LaInN2 in P4/mmm, external pressure of 6 GPa by r2SCAN -> density of states within about 0.2 eV of the Fermi level 0.220 states/eV per atom, mean Fermi velocity 2.931 10⁵ m/s
RhPt2 in P-3m1 by PET-OMat-S (machine-learned potential) -> formation energy -0.01 eV per atom
InGa3Te4 in P3m1 by r2SCAN+D3(BJ) -> formation energy -0.41 eV per atom
AlWMo in Imm2, external pressure of 16 GPa by PBE -> lattice constant a 2.643 Å, lattice constant b 4.179 Å, lattice constant c 7.989 Å, density 11.55 g/cm³, mean distance to the nearest neighbour 2.622 Å
In2Al2S5O in C2, -1% uniaxial strain along [100] by PBEsol -> hole mass (harmonic mean over directions) 0.513 m_e, energy relative to the unstrained cell 0.553 meV/atom, uniaxial stress, positive in tension -1.010 GPa
Sn2SSe, two-dimensional crystal by PBE (remark: doubtful: the k-points may have missed a band edge, or a crossing of bands) -> ionization energy 4.26 eV
SnSi3Ge4 in I-42m by PBEsol -> lowest optical phonon at the zone centre (negative if imaginary) 75.36 cm⁻¹
WNb2 in Fmmm, lattice fixed to that of WMo2 by PBEsol -> density of states within about 0.2 eV of the Fermi level 0.731 states/eV per atom, mean Fermi velocity 6.755 10⁵ m/s
Ca2NiWO6 in Fm-3m by PBEsol -> formation energy -2.31 eV per atom
CoAg2NiAl4 in I4mm by optB88-vdW (remark: doubtful: it includes the strain energy of another functional's geometry) -> formation energy -0.21 eV per atom
Mo6Co7 in R-3m, under biaxial strain of +1.6% in the (0001) plane by EAM (force field) -> energy relative to the unstrained cell 7.873 meV/atom, mean in-plane stress, positive in tension 5.659 GPa
GeBi2Te4 in I-4m2 by PBEsol -> formation energy -0.05 eV per atom; vs experiment: GeBi2Te4 (R-3m): formation enthalpy -114 kJ/mol, or -0.169 eV/atom
Cs6TiVO7 in Pc by r2SCAN -> magnetic moment 0.07 μB per atom
Ca3Mn2O7 in Cmcm by PBEsol -> lattice constant a 18.95 Å, lattice constant b 5.322 Å, lattice constant c 5.214 Å, density 4.321 g/cm³, mean distance to the nearest neighbour 1.981 Å, shortest distance from Mn to its first shell of neighbours 1.874 Å; vs experiment: a = 19.37, b = 5.27, c = 5.27 Å (diffraction, on the paper's own axes)
Ru2CuAl6 in C2/m by optB88-vdW (remark: without LO-TO splitting) -> highest zone-center phonon 418 cm⁻¹
Ge2Si3 in R3m, -2.4% biaxial strain in the (0001) plane by PBE -> volume 20.8 Å³ per atom